Calculated properties

According to DFT (PBE), hexagonal WC (space group P-6m2) (+2% biaxial strain in the (0001) plane) has a lowest optical phonon at the zone centre (negative if imaginary) of 544.4 cm⁻¹.

At the GLLB-SC level, zinc silicon nitride (space group P3m1, No. 156) (+2% biaxial strain in the (10-10) plane, other dimensions held) shows a hole mass (harmonic mean over directions) of 0.672 m_e.

According to DFT (PBEsol), ZrSiC2 (space group P3m1, No. 156) has a formation energy of 0.00 eV/atom.

According to DFT (PBEsol), intermetallic Ta2Ag (space group P-3m1, No. 164) (on the lattice of Mo2Ag) has a resistivity times mean free path, ρλ (in the basal plane) of 10.33 10⁻¹⁶ Ω m² and a resistivity times mean free path, ρλ (along c) of 4.791 10⁻¹⁶ Ω m².

At the SCC-DFTB (tight binding) level, 3C-elemental silver (+3% shear strain between [001] and [110]) shows a density of states within about 0.2 eV of the Fermi level of 0.335 states/eV per atom, a mean Fermi velocity of 11.68 10⁵ m/s, an energy relative to the unstrained cell of 0.023 meV/atom and a shear stress of 0.351 GPa.

According to PET-OMAD-S (machine-learned potential), α-cristobalite silicon dioxide (at 3 GPa) has a shear modulus (Hill average) of 38.01 GPa, a Young's modulus (Hill average) of 78.25 GPa, an elastic constant C11 of 68.79 GPa, an elastic constant C12 of 17.76 GPa, an elastic constant C13 of 7.81 GPa and an elastic constant C33 of 50.26 GPa. When SiO2 (P41212) at ambient pressure is measured, the shear modulus is 39.1 GPa (single crystal, Brillouin scattering), the C11 is 59.4 GPa (single crystal, Brillouin scattering) and the C12 is 3.8 GPa (single crystal, Brillouin scattering). When SiO2 (P43212) at ambient pressure is measured, the C13 is -4.4 GPa (Brillouin scattering) and the C33 is 42.4 GPa (Brillouin scattering). When SiO2 (α-cristobalite, P41212) is measured, the Young's modulus is 65.17 GPa (298 K, isotropic aggregate average from single-crystal elastic constants).

At the DFT (PBEsol) level, GaBPSb (space group P3m1, No. 156) shows an elastic constant C13 of 26.51 GPa, an elastic constant C33 of 235.3 GPa, an elastic constant C44 of 47.28 GPa, a Poisson's ratio (Hill average) of 0.213, a Vickers hardness (empirical estimate) of 9.830 GPa and a longitudinal speed of sound in a polycrystal of 5.915 km/s.

According to PW91, MgSb2 (space group I4/mcm) has a density of states within about 0.2 eV of the Fermi level of 0.445 states/eV per atom.

According to DFT (PBEsol), intermetallic HfCu2In (space group Fm-3m, No. 225) has an elastic constant C44 of 81.77 GPa, a Poisson's ratio (Hill average) of 0.322, a longitudinal speed of sound in a polycrystal of 4.381 km/s, a transverse speed of sound in a polycrystal of 2.246 km/s and an elastic Debye temperature of 299.0 K.

At the DFT (PBEsol) level, fluorite CdF2 (space group Fm-3m) (at 12 GPa) shows a lowest optical phonon at the zone centre (negative if imaginary) of 283.1 cm⁻¹, a mean lattice thermal conductivity at 300 K of 11.36 W/(m K) and a mean lattice thermal conductivity at 300 K with a single isotope of each element of 11.47 W/(m K). Experimentally, CdF2 (Fm-3m) at ambient pressure has a thermal conductivity of 4.3 W/(m K) (300 K).

At the RPBE level, CrB-type scandium monosilicide shows a formation energy of -0.83 eV/atom.

According to optB88-vdW, hafnium niobium nitride (HfNb2N3) (space group I4/mmm, No. 139) (remark: doubtful: it includes the strain energy of another functional's geometry) has a formation energy of -1.48 eV/atom.